Pb2CdS2Se in #156, neutral Se-on-S antisite (next to 3 Cd and 3 Pb), 24-atom supercell, referenced to the pure elements
functional: PET-MAD-S 1.6 (machine-learned potential)
E_form: 0.09 eV

Ag-Pd compound Ag3Pd in #221, (1 1 1) slab, 4.7 Å thin film
functional: RPBE
E_vac − E_F: 4.48 eV

calcite-type chromium orthoborate
functional: GGA-PBE
max. atomic spin moment m_s: 2.824 Bohr magnetons

In3GaSbP3 in R3m
functional: PBEsol+D3(BJ)-ATM
heat of formation: -0.11 eV/atom

MoCrS4 (molybdenum chromium sulfide) in #187
functional: B3LYP
computed largest gap near E_F: 1.026 eV
computed highest occupied to lowest unoccupied eigenvalue gap: 1.026 eV

WMoGe2Si2 in #12
functional: r²SCAN
average DOS within approximately ±0.2 eV of the Fermi level: 0.109 states/eV per atom

1T-vanadium(IV) sulfide in #164, S-site P, sublattice concentration 1/18
functional: SevenNet-0 (machine-learned potential)
remark: doubtful: it includes the strain energy of another functional's geometry
substitution energy E_sub: 0.63 eV

TiNbSi4 (titanium niobium silicide) in #38, neutral Si vacancy (site 3 of 4), 30 atoms per supercell
functional: GGA-PBE
average displacement of first-nearest-neighbor atoms away from the defect site: -0.034 angstrom
maximum host-atom displacement: 0.165 angstrom

InAl2P3 (indium aluminum phosphide) in #156, Al-site Ge (site 2 of 2), sublattice concentration 1/8
functional: GGA-PBEsol
remark: doubtful: the moment doesn't fit the electron count, so bands are partly filled on this k-mesh
net spin magnetisation per cell: 0.778 Bohr magnetons
max. atomic spin moment m_s: 0.077 Bohr magnetons

TaNbAsP in #44, (1 0 0) slab, 10.1 Å thin film
functional: RPBE
remark: doubtful: it includes the strain energy of another functional's geometry
E_surf: 2.21 J m-2

TiGe2O6 in #21
functional: PBEsol+U
computed bandgap: 4.16 eV

Al4As2SbP in #160, neutral As vacancy (site 1 of 2), 32-atom supercell, referenced to the pure elements
functional: GGA-PBE
remark: doubtful: it includes the strain energy of another functional's geometry
E_form: 3.40 eV

ZrMn2 Laves phase
functional: AM05
net magnetization: 0.32 μB per atom

LuYO3 (lutetium yttrium oxide) in #156, (11-20) slab, 5.4 Å thin film
functional: BLYP
remark: doubtful: it includes the strain energy of another functional's geometry
E_surf: 1.34 J m-2

In3Ga2AlSb6 in Pm
functional: SevenNet-0 (machine-learned potential)
V/N: 33.3 Å³ per atom

baddeleyite-type NbNO in #14
functional: GGA-PBE
a: 4.996 angstrom
length of lattice vector b: 5.047 angstrom
lattice parameter c: 5.212 angstrom
density ρ: 6.305 g cm⁻³
⟨d_NN⟩: 2.009 angstrom
cell angle beta (conventional cell): 99.82 degrees
measured: a = 4.97, b = 5.033, c = 5.193 Å (298 K, X-ray diffraction, on the paper's own axes)